First-principles data

Q: What does r2SCAN meta-GGA give for barytocalcite BaCaC₂O₆?
A: The r2SCAN-BTE κl ∥ a at 300 K is 1.33 W/m·K, the b-axis lattice thermal conductivity at 300 K from the Boltzmann transport equation with r2SCAN is 1.53 W/m·K, the lattice thermal conductivity along the c axis at 300 K (BTE, r2SCAN) is 1.04 W/m·K, the phonon mean free path at 50% cumulative lattice thermal conductivity at 300 K (BTE, r2SCAN) is 12.4 nm, the κL (avg., isotopically pure, 300 K, r2SCAN-BTE) is 1.29 W/m·K and the four-phonon scattering rate of heat-carrying phonons normalized to their total rate at 300 K (Boltzmann equation, r2SCAN functional) is 27.3 %.

Task: estimate the r²SCAN+rVV10 result for chalcopyrite SnMgP₂.
Answer: r2SCAN-BTE κl ∥ a at 300 K 17.92 W/m·K, b-axis lattice thermal conductivity at 300 K from the Boltzmann transport equation with r2SCAN 17.92 W/m·K, lattice thermal conductivity along the c axis at 300 K (BTE, r2SCAN) 20.27 W/m·K, phonon mean free path at 50% cumulative lattice thermal conductivity at 300 K (BTE, r2SCAN) 240.9 nm, κL (avg., isotopically pure, 300 K, r2SCAN-BTE) 19.73 W/m·K and four-phonon scattering rate of heat-carrying phonons normalized to their total rate at 300 K (Boltzmann equation, r2SCAN functional) 8.0 %

Task: estimate the r2SCAN meta-GGA result for Al₅Sb₃Te₃ (No. 25).
Answer: r2SCAN-BTE κl ∥ a at 300 K 13.46 W/m·K, b-axis lattice thermal conductivity at 300 K from the Boltzmann transport equation with r2SCAN 5.46 W/m·K, lattice thermal conductivity along the c axis at 300 K (BTE, r2SCAN) 7.24 W/m·K, phonon mean free path at 50% cumulative lattice thermal conductivity at 300 K (BTE, r2SCAN) 57.6 nm, κL (avg., isotopically pure, 300 K, r2SCAN-BTE) 9.15 W/m·K and four-phonon scattering rate of heat-carrying phonons normalized to their total rate at 300 K (Boltzmann equation, r2SCAN functional) 18.0 %

Task: estimate the r2SCAN meta-GGA result for Gd₂Cl₃ (No. 12) (remark: without scattering by spins).
Answer: r2SCAN-BTE κl ∥ a at 300 K 1.52 W/m·K, b-axis lattice thermal conductivity at 300 K from the Boltzmann transport equation with r2SCAN 4.84 W/m·K, lattice thermal conductivity along the c axis at 300 K (BTE, r2SCAN) 1.70 W/m·K, κL (avg., isotopically pure, 300 K, r2SCAN-BTE) 2.97 W/m·K and lattice thermal conductivity along the most conductive direction at 300 K (BTE, r2SCAN) 4.84 W/m·K

Q: What does r2SCAN meta-GGA give for TaFeLaCaO₆ (No. 7) (remark: without scattering by spins)?
A: The r2SCAN-BTE κl ∥ a at 300 K is 2.91 W/m·K, the b-axis lattice thermal conductivity at 300 K from the Boltzmann transport equation with r2SCAN is 2.35 W/m·K, the lattice thermal conductivity along the c axis at 300 K (BTE, r2SCAN) is 2.80 W/m·K, the κL (avg., isotopically pure, 300 K, r2SCAN-BTE) is 2.78 W/m·K and the lattice thermal conductivity along the most conductive direction at 300 K (BTE, r2SCAN) is 3.24 W/m·K.

Q: What does r2SCAN meta-GGA give for double perovskite Ba2ScTaO6 (Fm-3m)?
A: The r2SCAN-BTE κl ∥ a at 300 K is 7.55 W/m·K, the b-axis lattice thermal conductivity at 300 K from the Boltzmann transport equation with r2SCAN is 7.55 W/m·K, the lattice thermal conductivity along the c axis at 300 K (BTE, r2SCAN) is 7.55 W/m·K, the phonon mean free path at 50% cumulative lattice thermal conductivity at 300 K (BTE, r2SCAN) is 23.0 nm, the κL (avg., isotopically pure, 300 K, r2SCAN-BTE) is 7.58 W/m·K and the four-phonon scattering rate of heat-carrying phonons normalized to their total rate at 300 K (Boltzmann equation, r2SCAN functional) is 7.9 %.

Task: estimate the r2SCAN meta-GGA result for SnZnCu₂SeS₃ (No. 8).
Answer: r2SCAN-BTE κl ∥ a at 300 K 9.03 W/m·K, b-axis lattice thermal conductivity at 300 K from the Boltzmann transport equation with r2SCAN 7.66 W/m·K, lattice thermal conductivity along the c axis at 300 K (BTE, r2SCAN) 7.82 W/m·K, phonon mean free path at 50% cumulative lattice thermal conductivity at 300 K (BTE, r2SCAN) 208.2 nm, κL (avg., isotopically pure, 300 K, r2SCAN-BTE) 8.01 W/m·K and four-phonon scattering rate of heat-carrying phonons normalized to their total rate at 300 K (Boltzmann equation, r2SCAN functional) 16.0 %

Task: estimate the r²SCAN+rVV10 result for PdCs₂Cl₆ (No. 225).
Answer: r2SCAN-BTE κl ∥ a at 300 K 1.09 W/m·K, b-axis lattice thermal conductivity at 300 K from the Boltzmann transport equation with r2SCAN 1.09 W/m·K, lattice thermal conductivity along the c axis at 300 K (BTE, r2SCAN) 1.09 W/m·K, phonon mean free path at 50% cumulative lattice thermal conductivity at 300 K (BTE, r2SCAN) 14.8 nm, κL (avg., isotopically pure, 300 K, r2SCAN-BTE) 1.09 W/m·K and four-phonon scattering rate of heat-carrying phonons normalized to their total rate at 300 K (Boltzmann equation, r2SCAN functional) 15.2 %

Task: estimate the r2SCAN meta-GGA result for AlVFe₂ (No. 225).
Answer: r2SCAN-BTE κl ∥ a at 300 K 89.94 W/m·K, b-axis lattice thermal conductivity at 300 K from the Boltzmann transport equation with r2SCAN 89.94 W/m·K, lattice thermal conductivity along the c axis at 300 K (BTE, r2SCAN) 89.94 W/m·K, phonon mean free path at 50% cumulative lattice thermal conductivity at 300 K (BTE, r2SCAN) 67.8 nm, κL (avg., isotopically pure, 300 K, r2SCAN-BTE) 97.73 W/m·K and four-phonon scattering rate of heat-carrying phonons normalized to their total rate at 300 K (Boltzmann equation, r2SCAN functional) 6.2 %
In experiments on AlVFe2 (Fm-3m), the thermal conductivity is 26 W/(m K) (polycrystal, 300 K, less the electrons' part, laser flash and 3-omega) and the thermal conductivity is 27 W/(m K) (298 K).

Q: What does r²SCAN+rVV10 give for AlCd₂CuTe₄ (No. 121)?
A: The r2SCAN-BTE κl ∥ a at 300 K is 4.58 W/m·K, the b-axis lattice thermal conductivity at 300 K from the Boltzmann transport equation with r2SCAN is 4.58 W/m·K, the lattice thermal conductivity along the c axis at 300 K (BTE, r2SCAN) is 3.62 W/m·K, the phonon mean free path at 50% cumulative lattice thermal conductivity at 300 K (BTE, r2SCAN) is 97.2 nm, the κL (avg., isotopically pure, 300 K, r2SCAN-BTE) is 4.31 W/m·K and the four-phonon scattering rate of heat-carrying phonons normalized to their total rate at 300 K (Boltzmann equation, r2SCAN functional) is 18.1 %.

Task: estimate the r2SCAN meta-GGA result for BiLa₃O₇ (No. 63).
Answer: r2SCAN-BTE κl ∥ a at 300 K 2.43 W/m·K, b-axis lattice thermal conductivity at 300 K from the Boltzmann transport equation with r2SCAN 3.05 W/m·K, lattice thermal conductivity along the c axis at 300 K (BTE, r2SCAN) 4.10 W/m·K, phonon mean free path at 50% cumulative lattice thermal conductivity at 300 K (BTE, r2SCAN) 37.7 nm, κL (avg., isotopically pure, 300 K, r2SCAN-BTE) 3.20 W/m·K and four-phonon scattering rate of heat-carrying phonons normalized to their total rate at 300 K (Boltzmann equation, r2SCAN functional) 16.6 %

Task: estimate the r2SCAN meta-GGA result for AlInCu₂Se₂S₂ (No. 5).
Answer: r2SCAN-BTE κl ∥ a at 300 K 5.18 W/m·K, b-axis lattice thermal conductivity at 300 K from the Boltzmann transport equation with r2SCAN 4.62 W/m·K, lattice thermal conductivity along the c axis at 300 K (BTE, r2SCAN) 5.01 W/m·K, phonon mean free path at 50% cumulative lattice thermal conductivity at 300 K (BTE, r2SCAN) 168.5 nm, κL (avg., isotopically pure, 300 K, r2SCAN-BTE) 5.07 W/m·K and four-phonon scattering rate of heat-carrying phonons normalized to their total rate at 300 K (Boltzmann equation, r2SCAN functional) 14.3 %

Q: What does r²SCAN+rVV10 give for SnZrSe₄ (No. 44)?
A: The r2SCAN-BTE κl ∥ a at 300 K is 5.25 W/m·K, the b-axis lattice thermal conductivity at 300 K from the Boltzmann transport equation with r2SCAN is 3.15 W/m·K, the lattice thermal conductivity along the c axis at 300 K (BTE, r2SCAN) is 0.86 W/m·K, the phonon mean free path at 50% cumulative lattice thermal conductivity at 300 K (BTE, r2SCAN) is 29.7 nm, the κL (avg., isotopically pure, 300 K, r2SCAN-BTE) is 3.12 W/m·K and the four-phonon scattering rate of heat-carrying phonons normalized to their total rate at 300 K (Boltzmann equation, r2SCAN functional) is 10.9 %.

Task: estimate the r2SCAN meta-GGA result for Rh₂Er₅O₁₂ (No. 12) (remark: without scattering by electrons or spins).
Answer: r2SCAN-BTE κl ∥ a at 300 K 7.31 W/m·K, b-axis lattice thermal conductivity at 300 K from the Boltzmann transport equation with r2SCAN 10.14 W/m·K, lattice thermal conductivity along the c axis at 300 K (BTE, r2SCAN) 6.29 W/m·K, κL (avg., isotopically pure, 300 K, r2SCAN-BTE) 8.05 W/m·K and lattice thermal conductivity along the most conductive direction at 300 K (BTE, r2SCAN) 10.14 W/m·K

Q: What does r2SCAN meta-GGA give for SnZn₂SiP₄ (No. 82)?
A: The r2SCAN-BTE κl ∥ a at 300 K is 28.68 W/m·K, the b-axis lattice thermal conductivity at 300 K from the Boltzmann transport equation with r2SCAN is 28.68 W/m·K, the lattice thermal conductivity along the c axis at 300 K (BTE, r2SCAN) is 25.62 W/m·K, the phonon mean free path at 50% cumulative lattice thermal conductivity at 300 K (BTE, r2SCAN) is 490.7 nm, the κL (avg., isotopically pure, 300 K, r2SCAN-BTE) is 29.15 W/m·K and the four-phonon scattering rate of heat-carrying phonons normalized to their total rate at 300 K (Boltzmann equation, r2SCAN functional) is 8.1 %.

Task: estimate the r2SCAN meta-GGA result for ilmenite-type ZnGeO₃.
Answer: r2SCAN-BTE κl ∥ a at 300 K 10.72 W/m·K, b-axis lattice thermal conductivity at 300 K from the Boltzmann transport equation with r2SCAN 10.72 W/m·K, lattice thermal conductivity along the c axis at 300 K (BTE, r2SCAN) 7.13 W/m·K, phonon mean free path at 50% cumulative lattice thermal conductivity at 300 K (BTE, r2SCAN) 44.4 nm, κL (avg., isotopically pure, 300 K, r2SCAN-BTE) 9.69 W/m·K and four-phonon contribution to the total scattering rate of heat-carrying phonons at 300 K (r2SCAN) 10 %